Simulation summary

1. LaAuCuGa2 [P4/nmm]: SevenNet-l3i5 (machine-learned potential) formation energy -0.59 eV/atom
2. Ga2Al5P5As2 [Cm]: optB88-vdW (remark: doubtful: it includes the strain energy of another functional's geometry) formation energy -0.62 eV/atom
3. Au4Cu5Zn [C2/m]: r2SCAN meta-GGA formation energy -0.08 eV/atom
4. NaLiWO4 [R3]: DFT (PBEsol) (remark: doubtful: the cell isn't fully relaxed) formation energy -2.21 eV/atom
5. CaCuIn [P-62m]: r2SCAN+SOC (remark: doubtful: it includes the strain energy of another functional's geometry) formation energy -0.34 eV/atom
6. Nb2TaMo3W3 [Cm]: r2SCAN meta-GGA formation energy -0.09 eV/atom
7. MgSbTe2Br [C2/m]: MACE-MPA-0 (machine-learned potential) formation energy -0.69 eV/atom
8. Ni3AuSb8 [R-3]: r2SCAN meta-GGA formation energy -0.14 eV/atom
9. CaAuAs [P-6m2]: r2SCAN meta-GGA formation energy -0.96 eV/atom
10. Nb8NiPt3 [C2/m]: MACE-MPA-0 (machine-learned potential) formation energy -0.34 eV/atom
11. baddeleyite-type hafnium(IV) oxide: DFT-LDA (remark: doubtful: it includes the strain energy of another functional's geometry) formation energy -4.00 eV/atom; vs lab value: formation enthalpy -1145 kJ/mol (298 K, Barin thermochemical tables)
12. CrSbSe [P2_13]: r2SCAN meta-GGA formation energy -0.41 eV/atom